First-principles data

Crystal  Symmetry  Case  experiment  Theory  Remark  Result
LaSb  F-43m, #216  -  LaSb (Fm-3m): formation enthalpy -1.353 eV/atom (300 K, direct-reaction isoperibol calorimetry)  r2SCAN meta-GGA  -  E_f -0.97 eV atom⁻¹
CaAg2S2  P-3m1, #164  at 10 GPa  -  HSE06 hybrid DFT  -  CBM effective mass 0.23 m_0
CoPt2Ni5  Cmmm, #65  -  -  EAM (force field)  -  incompressibility 206 GPa
WMo2CrC4  Imm2, #44  Imm2 order with 67% unlike pairs  -  DFT (PBEsol)  -  mean atomic volume 9.7 Å³/atom
Cs2NiCl5  P4/mmm, #123  -  -  HSE06 hybrid DFT  -  computed bandgap 1.85 eV
In3BNAs3  R3m  -  -  SOGGA  -  electronic DOS in a window of about ±0.2 eV centered on the Fermi energy 0.198 states/eV per atom
Ta2CrMn  Fm-3m, #225  -  -  HSE06 hybrid DFT  -  mean atomic volume 14.3 Å³/atom
ordered Mg0.2Zn0.8Se  I4/mmm, #139  -  -  GAM  doubtful: it includes the strain energy of another functional's geometry  E_f -0.20 eV atom⁻¹
Co3Ag4Cu5  P3m1  -  -  r2SCAN meta-GGA  -  electronic DOS in a window of about ±0.4 eV centered on the Fermi energy 0.477 states/eV per atom; DOS spin polarization near EF -42.67 %; maximum spin magnetic moment on a single atom 2.041 μ_B
Co2PdFe4  I4mm  -  -  r2SCAN meta-GGA  -  net spin moment 2.14 μB per atom
Mo3VTe8  Pmm2  -  -  DFT-LDA  doubtful  mean atomic volume 24.3 Å³/atom
Cd2Zn4S2TeSe3  Cm, #8  -  -  DFT-LDA  -  computed bandgap 0.68 eV
C20H28F2O4  P21/c, #14  -  -  r²SCAN+D3(BJ)  -  mean atomic volume 8.3 Å³/atom
Pb2HfNbO6  I4mm, #107  -  -  r²SCAN+rVV10  -  electronic DOS in a window of about ±0.2 eV centered on the Fermi energy 0.430 states/eV per atom
ZrHfMoN3  I4mm, #107  -  -  MACE-MPA-0 (machine-learned potential)  without LO-TO splitting  highest phonon wavenumber at q = 0 (without LO–TO splitting) 484 cm-1
hexagonal BN  -  -2.4% uniaxial strain along [1-100]  unstrained BN (hexagonal, P63/mmc): band gap 5.95 eV (single crystal, direct)  HSE06@PBE  -  computed bandgap 4.87 eV
WPd2Se6  C2/m, #12  -  -  HSE06 hybrid DFT  -  computed bandgap 0.00 eV
K5AuCl4  C2/m, #12  -  -  HSE06 hybrid DFT  -  computed bandgap 3.94 eV
H6SeSBr2  R3m, #160  -  -  HSE06+D3  -  computed lowest direct band-gap energy E_dir 5.564 eV
Pb3SeO6  R-3, #148  on the lattice of Ba3SeO6  -  WC  doubtful: the gap is so narrow that the bands may be inverted  harmonic mean of the directional hole effective masses 1.013 m_0
ZnGa2SnO6  R3, #146  +3% uniaxial strain along [11-20], other dimensions held  -  DFT (PBEsol)  -  CBM effective mass 0.18 m_0
Li2InNiF8  Cmmm  -  -  LDA+U  -  maximum spin magnetic moment on a single atom 2.294 μ_B
Fe7Al  I4/mmm  +1.2% biaxial strain in the (001) plane  -  DFT-LDA  -  mean atomic volume 10.7 Å³/atom
ordered MoSe1.25Te0.75  P3m1, #156  -  -  r2SCAN meta-GGA  doubtful: it includes the strain energy of another functional's geometry  E_f -0.55 eV atom⁻¹